Simulation summary

crystal, space group, case, experimental value, functional, remark, result
1T-PtSe2, P-3m1, -, -, LDA+SOC, -, density of states within about 0.2 eV of the Fermi level 0.253 states/eV per atom
monoclinic InSc5N6, Cm, -, -, rev-vdW-DF2, doubtful: it includes the strain energy of another functional's geometry, formation energy -1.6 eV/atom
trigonal In3P2As, P3m1, -, -, DFT-LDA, -, bulk modulus 67 GPa
trigonal LaLuAl2O6, P-3m1, -, -, PBE+D3(BJ), -, mean electron effective mass 0.39 m_e
B6NP3Sb2, P3m1, -, -, GGA-PBE, -, volume 13 Å³/atom
monoclinic Ag, C2/m, biaxially strained by +1.2% in the (001) plane, unstrained Ag (Fm-3m): density = 10.49 g/cm³ (at STP), GGA-PBE, -, lattice constant a 4.162 Å; lattice constant b 4.219 Å; lattice constant c 2.901 Å; density 10.01 g/cm³; mean distance to the nearest neighbour 2.901 Å; shortest distance from Ag to its first shell of neighbours 2.901 Å
monoclinic Sn2GeSiO8, C2, biaxially strained by -1.5% in the (001) plane, -, GGA-PBEsol, -, longest distance from Si to its first shell of neighbours 1.641 Å; strain normal to the (001) plane 0.629 %
tetragonal BaH2GeO4, I-42d, -, -, GGA-PBEsol, -, formation energy -2.0 eV/atom
CuCo2S4, Fd-3m, at 2.5 GPa, -, CHGNet 0.3.0 (machine-learned potential), without LO-TO splitting, highest zone-center phonon frequency 395 cm-1
CsLuS2, R-3m, -, -, r²SCAN, -, hole mass (harmonic mean over directions) 0.557 m_e
orthorhombic Li2BeSiO4, C222_1, -, Li2BeSiO4 (Pc): volume = 8.88 Å³/atom (diffraction), GGA-PBEsol, -, volume 9 Å³/atom
Pb3La3TlGa2, P3, -, -, r²SCAN, -, density of states within about 0.2 eV of the Fermi level 0.616 states/eV per atom
tetragonal IrCu2Al6, I4/mmm, 3 GPa, -, PW91, -, density of states within about 0.2 eV of the Fermi level 0.339 states/eV per atom
rhombohedral LiHV2O6, R3, -, -, GGA-PBE, -, density 3.802 g/cm³; mean distance to the nearest neighbour 1.653 Å; lattice constant a 4.729 Å; lattice constant c 13.92 Å; mean distance from the V site to its first shell of neighbours 1.850 Å
monoclinic Hf2Ta3NbC6, Pm, biaxially strained by -3% in the (001) plane, -, r²SCAN, -, "density of states within about 0.4 eV of the Fermi level 0.270 states/eV per atom; energy relative to the unstrained cell 43.24 meV/atom; mean in-plane stress, positive in tension -20.45 GPa"
trigonal ordered Ge0.5Si0.5O2, P3, "P3 site ordering, fraction of unlike pairs = 50%", -, GGA-PBEsol, doubtful: it includes the strain energy of another functional's geometry, energy relative to the P321 order 4.147 meV/atom